Computed values

According to PBEsol, tetragonal Sr2CuO2F2 (I4/mmm) has a volume per atom of 14.1 Å³/atom.

According to r²SCAN, orthorhombic RuNbCN (Amm2) has a volume per atom of 10.5 Å³/atom.

At the r2SCAN-L level, tetragonal Cd4S3Se (I4/mmm) (uniaxial [100] strain of -1%) shows a volume per atom of 21.1 Å³/atom.

According to r²SCAN, tetragonal Hf4CoMg (P4/mmm) has a volume per atom of 20.1 Å³/atom.

According to BEEF-vdW, orthorhombic Pd3Ag (Cmmm) has a volume per atom of 16.4 Å³/atom.

Measurements on CaWO4 (I41/a) find a volume of 13.03 Å³/atom (diffraction). At the PET-MAD-S 1.6 (machine-learned potential) level, CaWO4 (I41/a) shows a volume per atom of 13.0 Å³/atom.

According to PBEsol, tetragonal ScSnTe (P4/nmm) has a volume per atom of 24.2 Å³/atom.

Experiment gives Ti3Cu (P4/mmm) a volume of 15.53 Å³/atom (diffraction). At the OFR2 level, tetragonal Ti3Cu (I4/mmm) shows a volume per atom of 15.3 Å³/atom.

According to LDA, trigonal Nb2MoRu9 (P-3m1) has a volume per atom of 13.9 Å³/atom.

At the HSE06 level, orthorhombic Hf2TiN3 (Immm) shows a volume per atom of 10.9 Å³/atom.

According to r²SCAN, orthorhombic HfAuIn (Cmcm) has a volume per atom of 21.5 Å³/atom.

Experiment gives YC2 (I4/mmm) a volume of 13.95 Å³/atom (diffraction). At the HSE06 level, orthorhombic YC2 (Cmmm) (remark: doubtful: the cells may differ in a second way, such as a distortion that only some of them made, so their differences needn't come from the stated change) shows a volume per atom of 10.8 Å³/atom.

According to PET-MAD-S 1.6 (machine-learned potential), cubic LaAu5 (F-43m) has a volume per atom of 20.6 Å³/atom.

According to PET-OMat-S+D3(BJ) (machine-learned potential), trigonal Cd4Zn4S7Se (P3m1) has a volume per atom of 22.6 Å³/atom.

According to HSE06, orthorhombic ZnAgIn2Al6 (Amm2) has a volume per atom of 19.7 Å³/atom.

At the PBEsol level, Fe6BSi2 (P-62m) shows a volume per atom of 10.4 Å³/atom.